Ru-Al compound RuAl₈ in I4/mmm | r2SCAN meta-GGA | lattice constant a 8.373 Å | lattice constant c 3.906 Å | density 3.844 g/cm³ | mean distance to the nearest neighbour 2.696 Å | shortest distance between two atoms 2.670 Å
Ta₂Se (tantalum selenide) in P4/nmm | r2SCAN+D3(BJ) | lattice constant a 3.367 Å | lattice constant c 9.916 Å [experiment: a = 3.375, c = 9.832 Å]
titanite-type AlCaO₅Ta, Ge atom occupying an Al lattice site, site fraction 1/4 | r2SCAN meta-GGA | lattice constant a 6.749 Å | lattice constant b 8.962 Å | lattice constant c 7.393 Å | mean distance from the doped site to its 4 nearest neighbours 1.760 Å | change in volume per atom 0.710 %
Cu2GeS3 in Imm2, F substituting for S (next to 2 Cu and 2 Ge), 1 in 15 | r2SCAN meta-GGA | lattice constant a 3.798 Å | lattice constant b 11.12 Å | lattice constant c 5.246 Å | mean distance from the doped site to its 4 nearest neighbours 2.663 Å | change in volume per atom 0.853 %